Calculated properties

Formula & Space group & Functional & Result & observed \\
\hline
Sn2CaK2S4 & #12 & r²SCAN+rVV10 shifted to the HSE06 gap & refractive index at long wavelengths 2.45; electronic permittivity 6.01; refractive index at 589 nm 2.87; birefringence at long wavelengths 0.456; birefringence at 589 nm 1.136; onset of direct absorption at 1 per μm 1.68 eV & - \\
TeOF2 & #4 & r²SCAN shifted to the HSE06 gap & refractive index at long wavelengths 1.79; electronic permittivity 3.19; refractive index at 589 nm 1.82; birefringence at long wavelengths 0.017; birefringence at 589 nm 0.020; Abbe number 35 & - \\
CrZnBi2O6 & #8 & r²SCAN+U shifted to the HSE06 gap & refractive index at long wavelengths 2.37; electronic permittivity 5.60; refractive index at 589 nm 2.50; birefringence at long wavelengths 0.114; birefringence at 589 nm 0.156; onset of direct absorption at 1 per μm 2.39 eV & - \\
Al4CdSb4S & #160 & r²SCAN+rVV10 shifted to the HSE06 gap & refractive index at long wavelengths 2.98; electronic permittivity 8.91; refractive index at 589 nm 3.39; birefringence at long wavelengths 0.020; birefringence at 589 nm 0.055; onset of direct absorption at 1 per μm 1.77 eV & - \\
TlLiCsBr3 & #11 & r²SCAN+rVV10 shifted to the HSE06 gap & refractive index at long wavelengths 1.77; electronic permittivity 3.13; refractive index at 589 nm 1.82; birefringence at long wavelengths 0.036; birefringence at 589 nm 0.042; Abbe number 24 & - \\
V4O5F7 & #1 & r²SCAN+U shifted to the HSE06 gap & refractive index at long wavelengths 1.91; electronic permittivity 3.66; refractive index at 589 nm 1.99; birefringence at long wavelengths 0.490; birefringence at 589 nm 0.543; Abbe number 14 & - \\
KPHSe3 & #12 & r²SCAN+rVV10 shifted to the HSE06 gap & refractive index at long wavelengths 2.36; electronic permittivity 5.59; refractive index at 589 nm 2.57; birefringence at long wavelengths 0.124; birefringence at 589 nm 0.149; onset of direct absorption at 1 per μm 2.41 eV & - \\
C6H6CuN5 & #59 & r²SCAN+rVV10 shifted to the HSE06 gap & refractive index at long wavelengths 1.72; electronic permittivity 2.95; refractive index at 589 nm 1.75; birefringence at long wavelengths 0.175; birefringence at 589 nm 0.188; Abbe number 29 & - \\
USr2Rb2O6 & #12 & r²SCAN shifted to the HSE06 gap & refractive index at long wavelengths 1.75; electronic permittivity 3.06; refractive index at 589 nm 1.78; birefringence at long wavelengths 0.074; birefringence at 589 nm 0.081; Abbe number 35 & - \\
C19H12INO & #4 & r²SCAN+rVV10 shifted to the HSE06 gap & refractive index at long wavelengths 1.95; electronic permittivity 3.81; refractive index at 589 nm 2.06; birefringence at long wavelengths 0.047; birefringence at 589 nm 0.058; Abbe number 10 & - \\
CuFe2P3O12 & #167 & r²SCAN+U shifted to the HSE06 gap & refractive index at long wavelengths 2.71; electronic permittivity 7.35; refractive index at 589 nm 1.23; birefringence at long wavelengths 0.241; birefringence at 589 nm 0.195; onset of direct absorption at 1 per μm 1.09 eV & - \\
SnUNa2Te4 & #10 & r²SCAN+rVV10 shifted to the HSE06 gap & refractive index at long wavelengths 3.00; electronic permittivity 8.98; refractive index at 589 nm 3.39; birefringence at long wavelengths 0.467; birefringence at 589 nm 0.665; onset of direct absorption at 1 per μm 1.39 eV & - \\
Ba2SeS & #59 & r²SCAN+rVV10 shifted to the HSE06 gap & refractive index at long wavelengths 2.15; electronic permittivity 4.62; refractive index at 589 nm 2.26; birefringence at long wavelengths 0.001; birefringence at 589 nm 0.001; Abbe number 12 & - \\
MnZnF4 & #9 & r²SCAN+U shifted to the HSE06 gap & refractive index at long wavelengths 1.53; electronic permittivity 2.35; refractive index at 589 nm 1.55; birefringence at long wavelengths 0.015; birefringence at 589 nm 0.016; Abbe number 72 & - \\
KHg2AlSe4 & I222 & r²SCAN+rVV10 shifted to the HSE06 gap & refractive index at long wavelengths 2.46; electronic permittivity 6.04; refractive index at 589 nm 2.69; birefringence at long wavelengths 0.482; birefringence at 589 nm 0.584; onset of direct absorption at 1 per μm 2.43 eV & - \\
SnGaBaH & #156 & r²SCAN shifted to the HSE06 gap & refractive index at long wavelengths 3.77; electronic permittivity 14.2; refractive index at 589 nm 4.65; birefringence at long wavelengths 0.845; birefringence at 589 nm 0.751; onset of direct absorption at 1 per μm 0.85 eV & - \\
LiY2OsO6 & P21/c & r²SCAN shifted to the HSE06 gap & refractive index at long wavelengths 2.18; electronic permittivity 4.77; refractive index at 589 nm 2.29; birefringence at long wavelengths 0.099; birefringence at 589 nm 0.152; onset of direct absorption at 1 per μm 2.67 eV & - \\
AlCrV & #107 & r²SCAN shifted to the HSE06 gap & refractive index at long wavelengths 4.58; electronic permittivity 21.0; refractive index at 589 nm 5.12; birefringence at long wavelengths 0.292; birefringence at 589 nm 0.672; onset of direct absorption at 1 per μm 1.12 eV & - \\
Rb3USb3Se8 & R-3m & r²SCAN+rVV10 shifted to the HSE06 gap & refractive index at long wavelengths 2.77; electronic permittivity 7.66; refractive index at 589 nm 3.13; birefringence at long wavelengths 0.373; birefringence at 589 nm 0.573; onset of direct absorption at 1 per μm 2.22 eV & - \\
AlPS4 & C2/m & r²SCAN+rVV10 shifted to the HSE06 gap & refractive index at long wavelengths 2.38; electronic permittivity 5.66; refractive index at 589 nm 2.48; birefringence at long wavelengths 0.255; birefringence at 589 nm 0.301; Abbe number 18 & - \\
PuCe2Ca3P6 & #12 & r²SCAN shifted to the HSE06 gap & refractive index at long wavelengths 3.76; electronic permittivity 14.1; refractive index at 589 nm 3.25; birefringence at long wavelengths 0.536; birefringence at 589 nm 0.518; onset of direct absorption at 1 per μm 1.01 eV & - \\
Pb2ZrF8 & Pnma & r²SCAN shifted to the HSE06 gap + SOC & refractive index at long wavelengths 1.78; electronic permittivity 3.17; refractive index at 589 nm 1.81; birefringence at long wavelengths 0.019; birefringence at 589 nm 0.021; Abbe number 42 & - \\
chalcopyrite AlAgS2 & - & r²SCAN shifted to the HSE06 gap & refractive index at long wavelengths 2.27; electronic permittivity 5.13; refractive index at 589 nm 2.36; birefringence at long wavelengths 0.058; birefringence at 589 nm 0.063; Abbe number 19 & refractive index 2.3 (chalcopyrite) \\
ReK2Br4Cl2 & #12 & r²SCAN+rVV10 shifted to the HSE06 gap & refractive index at long wavelengths 1.95; electronic permittivity 3.79; refractive index at 589 nm 2.03; birefringence at long wavelengths 0.081; birefringence at 589 nm 0.109; Abbe number 13 & - \\
Sr3CoNbO7 & Cm & r²SCAN+U shifted to the HSE06 gap & refractive index at long wavelengths 2.14; electronic permittivity 4.58; refractive index at 589 nm 2.28; birefringence at long wavelengths 0.062; birefringence at 589 nm 0.139; onset of direct absorption at 1 per μm 2.42 eV & - \\
GeO2 & R32 & r²SCAN shifted to the HSE06 gap & refractive index at long wavelengths 1.51; electronic permittivity 2.29; refractive index at 589 nm 1.53; birefringence at long wavelengths 0.010; birefringence at 589 nm 0.009; Abbe number 51 & GeO2 (P42/mnm): electronic permittivity 4.4 (along c); GeO2 (amorphous): refractive index 1.571; GeO2 (hexagonal, P3121): size of the birefringence 0.04 \\
C13H11N3O5 & #4 & r²SCAN+rVV10 shifted to the HSE06 gap & refractive index at long wavelengths 1.77; electronic permittivity 3.14; refractive index at 589 nm 1.82; birefringence at long wavelengths 0.413; birefringence at 589 nm 0.466; Abbe number 20 & - \\
NaTl3Se2O6 & #164 & r²SCAN shifted to the HSE06 gap & refractive index at long wavelengths 2.02; electronic permittivity 4.07; refractive index at 589 nm 2.08; birefringence at long wavelengths 0.018; birefringence at 589 nm 0.007; Abbe number 21 & - \\
SnMgBi2O6 & #14 & r²SCAN shifted to the HSE06 gap + SOC & refractive index at long wavelengths 2.38; electronic permittivity 5.66; refractive index at 589 nm 2.50; birefringence at long wavelengths 0.062; birefringence at 589 nm 0.070; Abbe number 14 & - \\
Pb2Mg2RbCs3 & #6 & r²SCAN shifted to the HSE06 gap & refractive index at long wavelengths 3.40; electronic permittivity 11.6; refractive index at 589 nm 2.39; birefringence at long wavelengths 0.660; birefringence at 589 nm 0.445; onset of direct absorption at 1 per μm 0.71 eV & - \\
Pu2YTl3S6 & #12 & r²SCAN+rVV10 shifted to the HSE06 gap & refractive index at long wavelengths 2.49; electronic permittivity 6.22; refractive index at 589 nm 2.65; birefringence at long wavelengths 0.057; birefringence at 589 nm 0.115; onset of direct absorption at 1 per μm 2.51 eV & - \\
C14H30CoN2O16 & #2 & r²SCAN+U+rVV10 shifted to the HSE06 gap & refractive index at long wavelengths 1.66; electronic permittivity 2.76; refractive index at 589 nm 1.69; birefringence at long wavelengths 0.157; birefringence at 589 nm 0.179; Abbe number 30 & - \\